Calculated properties

As measured, Cs2S (Pnma) has a volume of 39.93 Å³/atom (diffraction). WC gives Cs₂S [Fm3̄m, #225] an atomic volume of 42.3 Å³ per atom.

vdW-DF-C09 predicts that ordered In₀.₇₅Ga₀.₂₅P₀.₅Sb₀.₅ [Pmm2, #25] has a theoretical electronic band gap of 0.00 eV.